PBEsol gives rock-salt InTe an average volume per atom of 29.2 Å³ per atom. As measured, it has a volume of 29.22 Å³/atom (diffraction).
r²SCAN gives Na2MgZrSeS3 (space group Pm) an average volume per atom of 20.8 Å³ per atom.
HSE06 gives Pt2NiSi3 (space group R3m) (-2% biaxial strain in the (11-20) plane) an average volume per atom of 15.0 Å³ per atom.
r²SCAN predicts that Cd<sub>2</sub>Ge<sub>3</sub>O<sub>8</sub> (space group C2/m) has an average volume per atom of 11.5 Å³ per atom.
rev-vdW-DF2 predicts that Ge<sub>2</sub>SeTe (space group P4/mmm) (+1% uniaxial strain along [110]) has an average volume per atom of 25.0 Å³ per atom.
PET-OMat-S (machine-learned potential) gives Ta2Cr2AlC3 (space group P63/mmc) (-0.5% biaxial strain in the (0001) plane) an average volume per atom of 11.5 Å³ per atom.
MACE-MPA-0 (machine-learned potential) gives Cd<sub>6</sub>S<sub>3</sub>Se<sub>4</sub>Sn (space group Cm) an average volume per atom of 23.0 Å³ per atom.
GAM predicts that Mg5PdIn (space group P4/mmm) has an average volume per atom of 21.9 Å³ per atom.
r²SCAN predicts that Cd<sub>3</sub>MgSeTe<sub>3</sub> (space group R3m) has an average volume per atom of 33.0 Å³ per atom.
LDA predicts that NaP3O4Br2 (space group Amm2) (remark: doubtful: it relaxed to a cell whose proportions differ from the given one's by over 8%) has an average volume per atom of 13.8 Å³ per atom.
r²SCAN gives O<sub>6</sub>Pb<sub>2</sub>SnZr (space group Pmm2) (+1% biaxial strain in the (001) plane) an average volume per atom of 14.4 Å³ per atom.
PBEsol gives CsHgN<sub>3</sub>O<sub>6</sub> (space group R3) (-4.5% biaxial strain in the (0001) plane) an average volume per atom of 14.9 Å³ per atom.
PET-OMat-S+D3(BJ) (machine-learned potential) gives Al5Sb3Te3 (space group Pmm2) (+1% biaxial strain in the (001) plane) an average volume per atom of 30.5 Å³ per atom.
PET-MAD-S 1.6 (machine-learned potential) gives Pb<sub>4</sub>STe<sub>3</sub> (space group R-3m) an average volume per atom of 32.8 Å³ per atom.
SevenNet-0 (machine-learned potential) predicts that Co<sub>13</sub>Rh<sub>3</sub> (space group Cmm2) (-2% biaxial strain in the (010) plane) has an average volume per atom of 11.1 Å³ per atom.
PBEsol gives Zr3Pt3Ge2Si (space group P-62m) an average volume per atom of 16.6 Å³ per atom.
r²SCAN+rVV10 predicts that Ge<sub>5</sub>S<sub>6</sub> (space group R-3m) (remark: doubtful: it relaxed to a cell whose proportions differ from the given one's by over 8%) has an average volume per atom of 20.3 Å³ per atom.
WC predicts that Cu<sub>2</sub>GeSb<sub>2</sub>Sc<sub>2</sub>Si (space group P-4m2) has an average volume per atom of 18.1 Å³ per atom.
PBEsol gives Hg<sub>2</sub>MgTe<sub>5</sub>Zn<sub>2</sub> (space group C2) (remark: doubtful: it relaxed to a cell whose proportions differ from the given one's by over 8%) an average volume per atom of 31.6 Å³ per atom.
rev-vdW-DF2 gives monoclinic Mo3ReS6Te2 (space group Cm) an average volume per atom of 19.9 Å³ per atom.
r²SCAN gives Hg2SnSiP4 (space group Aem2) an average volume per atom of 23.4 Å³ per atom.
PBEsol gives BaSrZrMnO6 (space group F-43m) (spins parallel) an average volume per atom of 12.6 Å³ per atom.
r²SCAN+SOC gives AgIn<sub>4</sub>LiSn<sub>2</sub>Sr<sub>2</sub> (space group Amm2) an average volume per atom of 26.8 Å³ per atom.
SCAN gives GeLi<sub>2</sub>Se<sub>4</sub>Sr (space group I-42m) an average volume per atom of 24.2 Å³ per atom.